DFT results

Compound	Symmetry	Case	observed	Method	Remark	Result
copper zinc iodide (Cu$_{2}$ZnI$_{4}$)	I$\bar{4}$2m, tetragonal	-	Cu2ZnI4 (I-42m): band gap 3.1 eV (film, optical absorption)	r²SCAN+D3(BJ)-ATM	-	computed width of the largest electronic gap close to E$_{F}$ 2.171 eV; computed energy gap between occupied and unoccupied states 2.171 eV
zinc-blende BeS	-	Sn$_{\mathrm{Be}}$, on 1 of 27 sublattice sites	undoped BeS (F-43m): band gap 5.5 eV	r²SCAN	-	computed width of the largest electronic gap close to E$_{F}$ 2.029 eV; computed energy gap between occupied and unoccupied states 0.779 eV
cesium beryllium copper sulfide (CsBeCuS$_{2}$)	Cmme, orthorhombic	Mg$_{\mathrm{Be}}$, on 1 of 8 sublattice sites	-	rVV10	-	computed width of the largest electronic gap close to E$_{F}$ 1.768 eV; computed energy gap between occupied and unoccupied states 1.768 eV
ordered Sn$_{1.5}$GeSi$_{0.5}$N$_{4}$	R3m, rhombohedral	C$_{\mathrm{N}}$ (site 1 of 4), on 1 of 32 sublattice sites	-	PBEsol	-	computed width of the largest electronic gap close to E$_{F}$ 0.309 eV; computed energy gap between occupied and unoccupied states 0.000 eV
Na2CdSnO4	P2/m	-	-	HSE06	-	computed width of the largest electronic gap close to E$_{F}$ 2.808 eV; computed energy gap between occupied and unoccupied states 2.808 eV
barium lanthanum tantalum oxide (Ba$_{2}$LaTaO$_{6}$)	C2/m, monoclinic	-	-	DD-r²SCANH	-	computed width of the largest electronic gap close to E$_{F}$ 6.078 eV; computed energy gap between occupied and unoccupied states 6.078 eV
ordered CdS$_{0.75}$Se$_{0.25}$	Pm, monoclinic	-	-	HISS+SOC	-	computed width of the largest electronic gap close to E$_{F}$ 2.281 eV; computed energy gap between occupied and unoccupied states 2.281 eV
copper cadmium oxide (Cu$_{2}$CdO$_{4}$)	I4$_{1}$/a, tetragonal	-	-	DD-RSH-CAM	-	computed width of the largest electronic gap close to E$_{F}$ 2.605 eV; computed energy gap between occupied and unoccupied states 2.605 eV
PdSi$_{3}$P$_{4}$	I$\bar{4}$2m, tetragonal	-	-	MN12-SX	-	computed width of the largest electronic gap close to E$_{F}$ 0.974 eV; computed energy gap between occupied and unoccupied states 0.974 eV
ordered In$_{0.6}$Al$_{0.4}$P$_{0.6}$Sb$_{0.4}$	Cm, monoclinic	Sb$_{\mathrm{Al}}^{0}$ (next to 4 P), supercell of 30 atoms	-	HSE06	-	computed width of the largest electronic gap close to E$_{F}$ 0.272 eV; computed energy gap between occupied and unoccupied states 0.272 eV
stannite Cu₂ZnGeS₄	-	Ru at the Cu position, sublattice concentration 1/8	undoped Cu2ZnGeS4 (stannite, I-42m): band gap 2.25 eV (300 K, direct)	PBE0	-	computed width of the largest electronic gap close to E$_{F}$ 1.771 eV; computed energy gap between occupied and unoccupied states 1.771 eV; total spin magnetic moment of the cell 3 Bohr magnetons; maximum local spin moment 1.902 Bohr magnetons
alpha-cristobalite GeO$_{2}$	-	v$_{\mathrm{Ge}}^{0}$, supercell of 24 atoms	undoped GeO2 (rutile, P42/mnm): optical gap 5.35 eV (direct-allowed transition)	PBEsol+SOC	doubtful	computed width of the largest electronic gap close to E$_{F}$ 1.473 eV
CNAS (Ca$_{3}$Al$_{3}$Si$_{2}$NbO$_{14}$)	-	-	-	r²SCAN	-	computed width of the largest electronic gap close to E$_{F}$ 4.474 eV; computed energy gap between occupied and unoccupied states 4.474 eV
InAsS$_{3}$	-	P$_{\mathrm{As}}$ in a sheet, on 1 of 4 sublattice sites	-	LDA	-	computed width of the largest electronic gap close to E$_{F}$ 0.771 eV; computed energy gap between occupied and unoccupied states 0.771 eV
triclinic BiNbO$_{4}$	-	Hf$_{\mathrm{Nb}}$ (site 2 of 2), on 1 of 4 sublattice sites	BiNbO4 (P-1): optical gap 3.36 eV (at an unstated temperature, by diffuse reflectance, on a polycrystal)	DD-r²SCANH	-	computed width of the largest electronic gap close to E$_{F}$ 2.548 eV; computed energy gap between occupied and unoccupied states 1.149 eV; total spin magnetic moment of the cell 1 Bohr magnetons; maximum local spin moment 0.207 Bohr magnetons
barium rhodium fluoride (BaRh$_{2}$F$_{12}$)	P$\bar{1}$, triclinic	-	-	HISS	doubtful	computed width of the largest electronic gap close to E$_{F}$ 3.079 eV